InGa$_2$P$_3$ [I$\bar{4}$m2, #119], at p = 8 GPa
functional: DFT-r2SCAN
length of lattice vector a: 3.842 angstrom
cell length c: 16.44 angstrom
mass per unit volume: 4.751 g/cm3
mean nearest-neighbour distance: 2.335 angstrom
minimum first-shell coordination distance d$_{min}$ of In: 2.458 angstrom
distance from indium to the furthest atom in its first coordination sphere: 2.458 angstrom

BeCdGe$_2$As$_4$ [I$\bar{4}$, #82]
functional: PET-OMat-S (machine-learned potential)
V/N: 23 Å3/atom

HfGeO$_4$ [Pmn2$_1$, #31]
functional: HISS+SOC
calculated smallest valence-to-conduction band gap at the same k-point: 4.995 eV

Au3NbSeTe3 [R3m]
functional: DFT-HSE06
V/N: 30 Å3/atom

Ti$_5$Mo$_3$ [P4/mmm, #123]
functional: r2SCAN-L
V/N: 16 Å3/atom

Sc$_2$HfAlN [P4/mmm, #123]
functional: v2-sregTM
calculated E$_{gap}$: 0.0 eV

V2Te [P4/nmm]
functional: r2SCAN+D3(BJ)
length of lattice vector a: 3.217 angstrom
cell length c: 10.34 angstrom
mass per unit volume: 7.122 g/cm3
mean nearest-neighbour distance: 2.660 angstrom
mean Te–neighbor distance (5 nearest neighbors): 2.767 angstrom

Ag2CdSiSTe3 [Cm]
functional: PBEsol+U
calculated E$_{gap}$: 0.3 eV

Be4Se3O [P-43m], -1% uniaxial strain along [110]
functional: DFT-r2SCAN
remark: without LO-TO splitting
highest optical phonon frequency at Γ: 662 1/cm

Na$_4$HgP$_2$ [R$\bar{3}$m, #166]
functional: DFT-PBEsol
softest optical mode frequency at q = 0 (negative if unstable): 40.07 1/cm
direction-averaged lattice contribution to the thermal conductivity at 300 K: 1.943 W/mK
basal-plane (⊥ c) lattice thermal conductivity at T = 300 K: 2.042 W/mK
c-axis lattice thermal conductivity at 300 K: 1.745 W/mK
κ$_l$,avg (300 K, no isotope scattering): 1.946 W/mK

H [P6$_3$/mmc, #194], at p = 1 GPa
functional: sX-LDA
softest optical mode frequency at q = 0 (negative if unstable): -240.9 1/cm

CaLa$_3$Cd$_4$Si$_4$ [C2/m, #12]
functional: MACE-MPA-0 (machine-learned potential)
VRH shear modulus G: 35.15 GPa
Young's modulus (Voigt–Reuss–Hill average): 87.01 GPa
largest normal-mode wavenumber at the simulation cell's Brillouin-zone center: 285.5 1/cm
ν$_H$: 0.238
polycrystalline longitudinal elastic wave velocity v$_l$: 4.236 km/s
aggregate shear-wave velocity V$_S$: 2.485 km/s

Nb$_2$Fe$_3$Sn$_2$ [R3m, #160]
functional: MACE-MPA-0 (machine-learned potential)
remark: without LO-TO splitting
highest optical phonon frequency at Γ: 246 1/cm

GaSn$_2$ [C2/m, #12]
functional: DFT-HSE06
calculated E$_{gap}$: 0.0 eV

Ga3AlPBi3 [Pmm2]
functional: r2SCAN+D3(BJ)
density of states within about 0.2 eV of the Fermi energy: 0.036 states/eV per atom

ScZrNi$_4$Al$_2$ [P$\bar{6}$m2, #187]
functional: PET-OMat-S (machine-learned potential)
remark: without LO-TO splitting
highest optical phonon frequency at Γ: 350 1/cm

CdTa$_3$B$_8$ [P6/mmm, #191]
functional: DFT-r2SCAN
remark: doubtful
V/N: 10 Å3/atom

Ti$_3$WPd$_2$ [Cmmm, #65], at p = 4.5 GPa
functional: DFT-PBEsol
softest optical mode frequency at q = 0 (negative if unstable): 105.3 1/cm

ordered Mg$_{0.25}$Cd$_{0.25}$Zn$_{0.5}$S [P$\bar{4}$2m, #111]
functional: mBEEF
hole eff. mass (directional harmonic avg.): 0.522 m_0

SrAg2SiS4 [I222], on the lattice of BaAg2SiS4
functional: DFT-r2SCAN
calculated E$_{gap}$: 1.3 eV
measured: unstrained SrAg2SiS4 (tetragonal Ag2BaGeS4 type, I-42m): band gap = 2.08 eV (powder, diffuse reflectance)

ordered Ga$_{0.25}$Al$_{0.75}$As$_{0.25}$Sb$_{0.75}$ [P3m1, #156], +2.4% [0001] uniaxial strain, lateral dimensions fixed
functional: PET-OMAD-S (machine-learned potential)
softest optical mode frequency at q = 0 (negative if unstable): 42.83 1/cm

Rb$_2$ScGaBr$_6$ [R$\bar{3}$, #148]
functional: DFT-r2SCAN
softest optical mode frequency at q = 0 (negative if unstable): 10.62 1/cm
relative permittivity ε$_r$ (electronic contribution, averaged over directions): 3.657
n$_∞$ (orientational average): 1.912
n$_e$ − n$_o$: -0.030

Ga3Al2Bi4Sb [P1]
functional: DFT-r2SCAN
mean Bi–neighbor distance (4 nearest neighbors): 2.750 angstrom

Ti$_2$TaWN$_2$ [P4mm, #99]
functional: DFT-PBEsol
basal-plane ρλ: 6.155 10⁻¹⁶ Ω m²
c-axis resistivity–mean free path product: 38.39 10⁻¹⁶ Ω m²
ν$_H$: 0.293
polycrystalline longitudinal elastic wave velocity v$_l$: 5.891 km/s
aggregate shear-wave velocity V$_S$: 3.186 km/s
elastic-constant Debye temperature T$_D$: 461.9 K